DFT results

With rMS-RPBEl, we obtain for Cl5STl2V [I4mm] a V/N of 29.9 Å³/atom.

With DFT-PBEsol, we obtain for B2GaIn4P7 [Imm2] a V/N of 19.9 Å³/atom.

Calculations on orthorhombic SnTi3 (external pressure of 8 GPa) with DFT-PBEsol yield a V/N of 16.4 Å³/atom.

With DFT (r2SCAN), we obtain for monoclinic Ga2S3 [Cc] a V/N of 21.9 Å³/atom. When it is measured, the volume is 21.34 Å³/atom (294 K, diffraction).